First-principles data

CaCdSn (space group P6$_3$mc), using the SrCdSn cell parameters / GGA-PBEsol (remark: without LO-TO splitting) / highest zone-center phonon: 174 cm-1
In$_2$AlGaTe$_4$ (space group I-42m) / rVV10 / formation energy: -0.34 eV/atom
Ti2AlN (space group R-3m) / GGA-PBEsol / volume: 13.0 Å³/atom
Sc$_2$Zr$_3$N$_4$ (space group P-3m1) / WC / volume: 12.9 Å³/atom
InGaZnO$_4$ (space group R3m), (10-10) biaxial strain, ε = -0.5% / GGA-PBEsol / theoretical band gap: 1.22 eV [experiment: unstrained InGaZnO4 (R-3m): band gap = 3.27 eV (powder, optical gap)]
AuNi7 (space group Fm-3m) / HSE (remark: doubtful) / bulk modulus: 158 GPa
Li$_2$SrI$_4$ (space group C2/m) / HSE / theoretical smallest direct gap: 5.112 eV
RbLiGeF$_6$ (space group P312) / SOGGA11 / electron effective mass: 0.70 m_e
RbLiPdF6 (space group P312) / SevenNet-0 (machine-learned potential) / formation energy: -2.07 eV/atom
HfW2C3 (space group P-3m1), on the lattice of HfNb2C3 / r²SCAN / mean distance to the nearest neighbour: 2.250 Å / mean distance from the W site to its 6 nearest neighbours: 2.237 Å
InAsS$_4$ (space group I-4) / DD-r2SCANH / theoretical band gap: 3.44 eV
RbMoSeO6 (space group P312), +3% uniaxial strain along [11-20] / GGA-PBEsol / density of states within about 0.2 eV of the Fermi level: 0.195 states/eV per atom / energy relative to the unstrained cell: 4.079 meV/atom / uniaxial stress, positive in tension: 3.195 GPa
SrMnSnSb (space group Cmcm) / r²SCAN / density of states within about 0.4 eV of the Fermi level: 0.435 states/eV per atom / spin polarisation near the Fermi level: -9.39 % / highest zone-centre vibration of the computed cell: 194.5 cm⁻¹ / largest spin moment on one atom: 4.179 μB
ScGaAl2N4 (space group Cmmm), at 16 GPa / AM05 / theoretical smallest direct gap: 2.186 eV
Pb$_3$Cd$_2$S$_3$Te$_2$ (space group R3m) / BEEF-vdW / hole mass (harmonic mean over directions): 0.502 m_e
ordered InP$_{0.75}$As$_{0.25}$ (space group P3m1) / GGA-PBEsol (remark: doubtful: the gap is so narrow that the bands may be inverted) / electron effective mass: 0.03 m_e
ScZnGaIn (space group Pmmm) / mBEEF / formation energy: -0.45 eV/atom
ordered CuIn$_{0.2}$Al$_{0.8}$ (space group P4/mmm) / LDA / theoretical band gap: 0.00 eV
Sc$_3$AgGa$_2$ (space group P4/mmm) / optPBE-vdW / theoretical band gap: 0.00 eV
Ni$_3$InSn$_2$ (space group P6/mmm) / r²SCAN / Drude plasma energy (mean over directions): 4.479 eV / Drude plasma energy (in the basal plane): 3.083 eV / Drude plasma energy (along c): 6.417 eV / resistivity times mean free path, ρλ (mean over directions): 16.98 10⁻¹⁶ Ω m² / resistivity times mean free path, ρλ (in the basal plane): 26.39 10⁻¹⁶ Ω m² / resistivity times mean free path, ρλ (along c): 9.914 10⁻¹⁶ Ω m²
VPt$_5$ (space group Cmmm) / r²SCAN / lattice constant a: 3.863 Å / lattice constant b: 11.80 Å / lattice constant c: 3.929 Å / density: 19.02 g/cm³ / mean distance to the nearest neighbour: 2.711 Å
YNiAl$_2$ (space group Cmcm) / GGA-PBEsol / volume: 17.4 Å³/atom
Sn$_4$Ge$_3$Pb$_3$ (space group R3m) / PET-OMAD-S (machine-learned potential) / formation energy: 0.15 eV/atom
TiCo$_2$Ni (space group P4/mmm) / PBEsol+DMFT / largest lasting moment of a d shell in the paramagnet: 0.439 μB / largest instantaneous moment of a d shell: 1.616 μB / mass enhancement of the quasiparticles: 1.742